Crystal; Space group; Theory; Remark; Magnetic moment [μB per atom]; measured
Rb2KAlP2; Ibam; r²SCAN+rVV10; -; 0.00; -
Sc₄HfN₄; R3̄m; r²SCAN+rVV10; -; 0.00; -
ScMgNi; Cmcm; DFT (r2SCAN); -; 0.00; -
CaSb₄Te₇; P3̄m1; optB86b-vdW; -; 0.00; -
CuGeAsS; R3m; DFT (r2SCAN); -; 0.00; -
W23Rh48Si; Pm; DFT (PBEsol); -; 0.00; -
Ti₃Zn₂O; P4₁32; DFT (PBEsol); -; 0.00; -
Ca₇Ag₁₆SnTe₁₆; P3̄m1; HSEsol; -; 0.00; -
LiTbO₂; Pnma; hybrid DFT (HSE06); 4f moments left out; 0.00; -
BaCrN₂; Cmce; DFT (r2SCAN); -; 0.00; -
Ni₃Cu₇; C2/m; DFT (r2SCAN); -; 0.00; -
CrTiN₂; R3̄m; r²SCAN+rVV10; -; 0.51; -
Ba₆ZrS₈; Fm3̄m; r²SCAN+rVV10; -; 0.00; -
Zr2O; P312; DFT (r2SCAN); -; 0.00; -
Ag₂CdGeS₄; Pna2₁; DFT (r2SCAN); -; 0.00; -
Er₂HfS₅; Pnma; hybrid DFT (HSE06); 4f moments left out; 0.00; -
Rh₂PtSn₄; R3̄m; DFT (r2SCAN); -; 0.00; -
Ba4Ir3O10; Cmce; DFT (r2SCAN); the magnetic order is undecided; 0.06; -
Fe₃Co₃Si₂; Pmmm; DFT (r2SCAN); -; 1.38; Fe1.5Co1.5Si (alloy, Fm-3m): saturation moment per atom 1.405 μB (1.8 K, SQUID magnetometry)
ZrB₆; Pm3̄m; DFT (r2SCAN); -; 0.00; -
InSb₇(PO₄)₈; Cm; rev-vdW-DF2; -; 0.00; -
ordered Ge₀.₁₂₅Si₀.₈₇₅; I2₁3; DFT (r2SCAN); -; 0.00; -
Sc₄PS₂; Cmcm; DFT (r2SCAN); -; 0.00; -
ZnTi₆N₄; R3̄m; DFT (r2SCAN); -; 0.00; -